Computed values

compound; space group; functional; volume per atom [Å^3/atom]; experiment
InBN₂; P-6m2; PET-OMAD-S (machine-learned potential); 11.5; -
fcc gold; -; CHGNet 0.3.0 (machine-learned potential); 18.2; volume 16.96 Å³/atom (diffraction)